Calculated properties

Calculations on Ag2ZnC4N4S4 (C2/c) (-1.5% uniaxial strain along [100]) with PET-OMat-S (machine-learned potential) yield an E$_{strain}$ of 0.332 meV atom⁻¹ and a uniaxial stress σ (positive in tension) of -0.303 GPa.
Calculations on MgSiNSb (P3m1) (-2% uniaxial strain along [0001]) with revPBE yield a volume per atom of 20.6 Å³ per atom.
With DFT (PBE), we obtain for rutile germanium dioxide a G$_H$ of 123.0 GPa, a VRH Young's modulus of 306.9 GPa, an elastic tensor component C$_{11}$ of 258.2 GPa, an elastic tensor component C$_{12}$ of 140.6 GPa and an elastic tensor component C$_{13}$ of 151.5 GPa. Experimentally, GeO2 (P42/mnm) has a shear modulus of 150 GPa (tetragonal, isotropic average), a Young's modulus of 378 GPa (tetragonal), a C11 of 337.2 GPa (single crystal, ultrasonics), a C12 of 188.2 GPa (rutile structure, 298 K) and a C13 of 187.4 GPa (single crystal, ultrasonics).
Calculations on RuZr$_2$N$_3$ (P$\bar{3}$m1) with PET-OMat-S (machine-learned potential) yield a B$_0$ of 262 GPa.